Compound  Symmetry  Functional  Result  experimental value
Ti3Al2O  P4132  DFT (r2SCAN)  plasma energy 1.6 eV; root mean square Fermi speed 0.17 ×10⁶ m/s; coupling weighted logarithmic mean phonon energy 31 meV; coupling weighted root mean square phonon energy 34 meV; lambda times mean square phonon energy 380 meV²; phonon energy below which half of lambda lies 30 meV  -
RbCr(SO4)2  P-3  r2SCAN+U  net moment 0.25 μB per atom  saturation moment per atom = 0.25 μB (powder, 1.8 K, magnetisation against field)
FeOCl-type ZrNI  -  r2SCAN+rVV10  highest mode slope 8.6 cm-1/GPa; highest mode Gruneisen parameter 0.41; least Gruneisen parameter of modes from 50 cm-1 0.01; bulk modulus 30 GPa  -
monoclinic PtSnS4  C2/m, monoclinic  r2SCAN+rVV10 and r2SCAN  strongest infrared line 267 cm-1; strongest infrared line's intensity 281 km/mol; total infrared intensity 1249 km/mol; highest polar longitudinal frequency 343 cm-1  -